Q: What does r²SCAN give for LiPd₂GaO₆ in #5?
A: The V/N is 11 Å^3/atom.

Task: estimate the GGA-PBE result for Cs₂NiP₂ in #63.
Answer: V/N 31 Å^3/atom

Task: estimate the r²SCAN result for CaB₆ in #221 (spin-unpolarized).
Answer: V/N 10 Å^3/atom
In the lab, CaB6 (Pm-3m) shows a volume of 10.17 Å³/atom (diffraction).

Q: What does r2SCAN+rVV10 give for Fe3Co5 in P-4m2?
A: The V/N is 11 Å^3/atom.

Q: What does r²SCAN give for V₂C in #164?
A: The V/N is 11 Å^3/atom.
As measured, V2C (Pbcn) has a volume of 10.99 Å³/atom (diffraction).

Task: estimate the r²SCAN result for Laves phase Mg₂Cu₃Si.
Answer: V/N 14 Å^3/atom

Task: estimate the HSE06 result for LiBi(CO₃)₂ in #5.
Answer: V/N 12 Å^3/atom

Q: What does r²SCAN give for Mn₂Ni₄GaAl in #123?
A: The V/N is 12 Å^3/atom.

Q: What does GGA-PBE give for Sr3MoO6 in P21/c?
A: The V/N is 15 Å^3/atom.

Task: estimate the r2SCAN+U result for K₂CoVO₄(OH) in #40.
Answer: V/N 17 Å^3/atom

Q: What does GGA-PBE give for NaZnSb in #62?
A: The V/N is 24 Å^3/atom.
When NaZnSb (P4/nmm) is measured, the volume is 24.61 Å³/atom (diffraction).

Q: What does GGA-PBE give for NaTaH₆ in #187?
A: The V/N is 10 Å^3/atom.

Q: What does r²SCAN give for alpha-ThSi2-type LaSi2 in I41/amd (no spin)?
A: The V/N is 22 Å^3/atom.

Q: What does r2SCAN+U give for CaCoF₄ in #13?
A: The V/N is 12 Å^3/atom.

Q: What does r2SCAN+rVV10 give for LiBiHf₂S₆ in #12?
A: The V/N is 22 Å^3/atom.

Q: What does r²SCAN give for NiRhIn₂ in #225?
A: The V/N is 16 Å^3/atom.

Task: estimate the r2SCAN+rVV10 result for PaF5 in I4/m.
Answer: V/N 15 Å^3/atom

Task: estimate the r2SCAN+U result for LiMn₃Cr₂O₈ in #1.
Answer: V/N 10 Å^3/atom

Q: What does optB86b-vdW give for BaPb₄Sb₂Te₃ in #166?
A: The V/N is 35 Å^3/atom.

Task: estimate the r²SCAN result for Ca2Pt4CuSn in I4/mmm (no spin).
Answer: V/N 18 Å^3/atom

Task: estimate the r²SCAN result for NpPtGa₅ in #123.
Answer: V/N 18 Å^3/atom

Q: What does r2SCAN+U give for FeTi₂VO₇ in #2?
A: The V/N is 10 Å^3/atom.

Task: estimate the r²SCAN result for Eu₃HF₅ in #38.
Answer: V/N 15 Å^3/atom

Q: What does r²SCAN give for NaLiTa2O6 in Immm?
A: The V/N is 11 Å^3/atom.